Computed values

Crystal; Symmetry; System; Functional; Remark; Result; experiment
monoclinic Ga5AlNP5; Pm; neutral Ga vacancy defect (Vac_{Ga}) (site 5 of 5), 24-atom cell, from the pure elements; PBEsol+D3(BJ); doubtful: it includes the strain energy of another functional's geometry; formation energy 4.36 eV; -
trigonal TaMo2; P-3m1; neutral B interstitial (B_{i}), 36-atom cell, Mo-rich; PBEsol; -; formation energy 1.38 eV; -
smirnite (Bi2TeO5); -; Zr replacing Bi (Zr_{Bi}) (3-fold site), 1 in 8; r²SCAN+D3(BJ)-ATM; -; "calculated widest gap near the Fermi level 2.438 eV; calculated gap between filled and empty levels 0.000 eV"; undoped Bi2TeO5 (Aem2): band gap = 3.21 eV
monoclinic LaTlInBiSe4; P2/m; -; r2SCAN; -; "mean distance from In to its 6 nearest neighbours 3.297 Å; mean distance from Tl to its 6 nearest neighbours 3.331 Å"; -
ZnCdIn2Ga2Se4Te4; C2; -; PET-OMat-S (machine-learned potential); -; volume 31.4 Å³ per atom; -
tetragonal BST 50/50; P4mm; -; r²SCAN+rVV10; -; mean electron effective mass 0.63 electron masses; -
tetragonal scandium monotelluride(110) surface; P4/nmm; 8.4 Å film; BEEF-vdW; doubtful: it includes the strain energy of another functional's geometry; surface energy 0.42 J/m²; -
Ba3MgTaNbO9; P3m1; neutral Nb interstitial, 30-atom cell, from the pure elements; r²SCAN+D3(BJ); doubtful: it includes the strain energy of another functional's geometry; formation energy 6.74 eV; -